First-principles data

Within WC, HT-lithium cobalt oxide (-2% biaxial strain parallel to (101̄0)) (remark: doubtful) is found to have a hole mass (harmonic mean over directions) of 3.728 m_e.

Experiment gives SrS (NaCl type, Fm-3m) at ambient pressure a smallest direct gap of 4.83 eV (single crystal, 2 K, direct gap at X point). NaCl-type strontium sulfide (external pressure of 3 GPa) was studied in HSE06@PBE, where its calculated smallest direct gap equals 3.881 eV.

Within r²SCAN, TiTaNb₂N₄ [P4mm, No. 99] is found to have a density of states within about 0.2 eV of the Fermi level of 0.435 states/eV per atom.

Zr₂Ni [I4/mcm, No. 140] was studied in GGA-PBE, where its density of states within about 0.2 eV of the Fermi level equals 1.088 states/eV per atom.

Within GGA-PBEsol, bct tin [I4/mmm, No. 139] is found to have a resistivity times mean free path, ρλ (in the basal plane) of 5.683 10⁻¹⁶ Ω m² and a resistivity times mean free path, ρλ (along c) of 6.581 10⁻¹⁶ Ω m².

Within GGA-PBE, niobium tin carbide MAX phase is found to have a density of states within about 0.2 eV of the Fermi level of 0.438 states/eV per atom.

VZrTi2N2 [Amm2] was studied in LAK, where its density of states within about 0.2 eV of the Fermi level equals 0.502 states/eV per atom.

Within GGA-PBE, InAl₂NAs₂ [I4̄m2, No. 119] is found to have a bulk modulus of 80 GPa.

α-germanium telluride [R3m, No. 160] (+1% biaxial strain parallel to (0001)) was studied in GGA-PBEsol, where its calculated smallest direct gap equals 0.461 eV.

In experiments on unstrained AlP (zinc blende, F-43m), the band gap is 2.43 eV (298 K). Within GGA-PBEsol, cubic aluminum phosphide (uniaxial ε_[111] = +2%, ε⊥ = 0) is found to have a calculated band gap of 1.43 eV.

Mg₄Ag₄Sb₃As [P4̄3m, No. 215] was studied in PET-OMAD-S (machine-learned potential), where its bulk modulus equals 65 GPa.

wolframite indium tantalate (with the lattice vectors of YTaO₄) was studied in GGA-PBEsol (remark: doubtful), where its hole mass (harmonic mean over directions) equals 3.215 m_e.

Experiment gives Si (Fd-3m) a hole mass of 0.55 m_e (averaged mass). hexagonal diamond Si [P63/mmc] was studied in GGA-PBEsol (remark: doubtful: the gap is so narrow that the bands may be inverted), where its hole mass (harmonic mean over directions) equals 0.263 m_e.

Experimentally, unstrained ZnS (sphalerite, F-43m) has a band gap of 3.6 eV (at Γ). zinc-blende ZnS [F-43m] (+2% biaxial strain in the (001) plane, other dimensions held) was studied in HSE06@PBE, where its calculated smallest direct gap equals 3.142 eV.

As measured, Nb (Im-3m) has a volume of 17.98 Å³/atom (diffraction). body-centered cubic niobium was studied in GGA-PBEsol, where its volume equals 17.5 Å³ per atom.

Within EAM (force field), L11 PtAg is found to have a volume of 15.3 Å³ per atom.